First-principles data

Q: What does HISS give for ZrPdP (P-62m)?
A: The atomic volume is 15.8 Å³ per atom.

Q: What does HSE06+D3(BJ) give for Sn5PbAs6 (Cm) (remark: doubtful: the gap is so narrow that the bands may be inverted)?
A: The electron band mass is 0.08 m₀.

Task: estimate the PBEsol result for AlB2-type chromium diboride (+0.75% biaxial strain parallel to (11-20)).
Answer: average DOS within approximately ±0.2 eV of the Fermi level 0.860 states/eV per atom, mean Fermi velocity ⟨vF⟩ 2.642 10⁵ m/s, spin polarization around the Fermi energy 57.23 %, largest single-site spin moment (m_max) 0.629 μB, strain-induced change in total energy 1.362 meV/atom and ⟨σ∥⟩ (tension positive) 3.454 GPa
In the lab, unstrained CrB2 (hexagonal C32 (AlB2-type), P6/mmm) shows an ordered moment of 0.5 μB (single crystal, for Cr, neutron scattering).

Q: What does MS-B86bl give for CsNaS (P-6m2)?
A: The E_f is -1.00 eV/atom.

Q: What does HSE06 give for Mg3Hf2Ru (P4/mmm)?
A: The average DOS within approximately ±0.2 eV of the Fermi level is 0.776 states/eV per atom.

Task: estimate the r²SCAN result for BeCd2STe2 (Cm).
Answer: atomic volume 27.2 Å³ per atom

Q: What does r2SCAN+D3(BJ) give for InGa3Te3S (P3m1) (at 1 GPa)?
A: The wavenumber of the lowest-lying optical phonon at the Brillouin zone centre (negative if imaginary) is 21.29 cm⁻¹.

Task: estimate the PBEsol result for LiHClBr (Cm).
Answer: mean electronic dielectric constant ε∞ 2.736 and polarization-averaged long-wavelength refractive index 1.654